Computed values

* (111)-oriented strontium monoaluminate surface in Pnma: r2SCAN meta-GGA (remark: may be polar) surface energy per unit area 2.08 J m⁻²
* m-gallium monotelluride: HSE06+D3 volume 28.5 Å^3/atom; vs experiment: volume = 29.94 Å³/atom (diffraction)
* intermetallic LuHf2Os6 in R-3m: r2SCAN meta-GGA shear elastic modulus 85 GPa, Young's modulus (Y) 232 GPa
* Sc2HfAl2C4 in R-3m, (0001) surface: RPBE DFT (RPBE) adsorption energy for C* 3.20 eV
* titanium niobium lead boride (Ti3Nb3Pb2B) in P-62m: DFT (PBEsol) net spin moment 0.00 μ_B/atom
* tantalum indium carbide (Ta6In3C4) in R3m: r2SCAN meta-GGA volume 14.9 Å^3/atom
* potassium tantalum tungsten sulfide (KTaW5S12) in Pm: r²SCAN+rVV10 ΔH_f -1.03 eV/atom
* (131)-oriented intermetallic Pd2Ag4Sn surface in Cmmm: r²SCAN+rVV10 electron work function 4.47 eV
* Ag3Ti2S6 in R-3: r²SCAN+rVV10 net spin moment 0.00 μ_B/atom
* PbZn2Re2TeO14 in P-31c: HSE06 hybrid DFT calculated energy band gap 3.36 eV
* (001)-oriented Sb2Si2O7 surface in P-1: r2SCAN meta-GGA H2O adsorption energy -0.61 eV
* copper nickel iridium oxide (CuNi16IrO18) in P312: r²SCAN+U crystal density 7.35 g/cm3, decomposition energy ΔE_d (compound minus competing phases) 77 meV atom⁻¹
* Cs16Ag8Bi7IrBr48 in I4/m: HSEsol net spin moment 0.00 μ_B/atom
* intermetallic ScHfAl in Cmmm: r2SCAN meta-GGA shear elastic modulus 41 GPa, Young's modulus (Y) 106 GPa
* palladium rhodium telluride (PdRhTe4) in P21/c, slab: large: r2SCAN meta-GGA E_ads of OH (r2SCAN) 0.53 eV, E_ads of OOH (r2SCAN) 3.74 eV, r²SCAN relative adsorption energy ΔΔE_ads(OH − OOH) -3.21 eV
* zirconium(IV) telluride in P-31c: r²SCAN+D4 crystal density 5.73 g/cm3, decomposition energy ΔE_d (compound minus competing phases) 19 meV atom⁻¹, D(E_F) 0.17 per eV per atom; vs experiment: ZrTe2 (P-3m1): density = 6.38 g/cm³